Task: estimate the r2SCAN meta-GGA result for PdSbSn [No. 216].
Answer: V/N 23.4 A^3/atom

Task: estimate the PET-MAD-S 1.6 (machine-learned potential) result for BeBi2Cs2K2 [No. 166].
Answer: V/N 48.5 A^3/atom

Q: What does GGA-PBEsol give for GeMgSe2 [No. 164]?
A: The V/N is 21.5 A^3/atom.

Task: estimate the GGA-PBEsol result for orthorhombic CuLa2O4.
Answer: V/N 13.3 A^3/atom
Experimentally, it has a volume of 13.63 Å³/atom (diffraction).

Q: What does r2SCAN+rVV10 give for S2SeTeTi2 [No. 156]?
A: The V/N is 21.9 A^3/atom.

Task: estimate the PET-OMAD-S (machine-learned potential) result for Ti10CdIn [C2/m] (-2% uniaxial strain along [100]) (remark: doubtful: it relaxed to a cell whose proportions differ from the given one's by over 8%).
Answer: V/N 17.1 A^3/atom

Task: estimate the r2SCAN+rVV10 result for Pb4S4SeZn [No. 160].
Answer: V/N 30.9 A^3/atom

Task: estimate the GFN1-xTB (tight binding) result for Al4As3P [No. 160].
Answer: V/N 21.6 A^3/atom